When CaMgSiO4 (Pnma) is measured, the bulk modulus is 113 GPa (monticellite, single crystal, pressure derivative assumed 4, static compression XRD). According to RPA, monticellite (CaMgSiO4) (Pnma) (r2SCAN-optimized structure) has a B_0 of 110 GPa.
In experiments on LaTe (Fm-3m), the bulk modulus is 60.6 GPa. According to revPBE, NaCl-type LaTe has a B_0 of 52 GPa.